DFT results

Calculations on hexagonal Mo3Ni2O8 [P63mc, hexagonal] (+2% uniaxial strain along [0001], other dimensions held) with SOGGA (remark: doubtful: a label or description may not fit the structure that was computed) yield a density of states within about 0.4 eV of the Fermi level of 0.408 states/eV per atom, a spin polarisation near the Fermi level of -47.77 % and a largest spin moment on one atom of 1.485 μB. When unstrained Mo3Ni2O8 (hexagonal, polar honeycomb M2Mo3O8 type, P63mc) is measured, the ordered moment is 1.1 μB (single crystal, for Ni, 2 K, single-crystal neutron diffraction).
Calculations on trigonal PbSi2 [P3m1, trigonal] (on the lattice of SnSi2) with GGA-PBEsol yield a density of states within about 0.4 eV of the Fermi level of 0.139 states/eV per atom.
Calculations on orthorhombic Zr6Sc2AsP3 [Amm2, orthorhombic] with r²SCAN yield a density of states within about 0.4 eV of the Fermi level of 0.592 states/eV per atom.
Calculations on trigonal Ga2AuPdZr2 [P3m1, trigonal] (P3m1 order with 25% unlike pairs) with r²SCAN yield a density of states within about 0.4 eV of the Fermi level of 0.494 states/eV per atom.
With HSE06, we obtain for trigonal YIn3Sc2P6 [P3m1, trigonal] a density of states within about 0.4 eV of the Fermi level of 0.119 states/eV per atom.
With GGA-PBEsol, we obtain for AgCu4 [P42/m] a density of states within about 0.4 eV of the Fermi level of 0.286 states/eV per atom.
With r²SCAN, we obtain for orthorhombic Fe3MnB4 [Pmm2, orthorhombic] a density of states within about 0.4 eV of the Fermi level of 0.420 states/eV per atom, a spin polarisation near the Fermi level of -33.05 % and a largest spin moment on one atom of 2.512 μB.
Calculations on Fe3Au8 [C2/m] (spins alternating (010) planes) with r2SCAN+rVV10 yield a density of states within about 0.4 eV of the Fermi level of 0.549 states/eV per atom, a largest spin moment on one atom of 3.392 μB and an energy relative to the ferromagnetic start of 62.70 meV per Fe atom.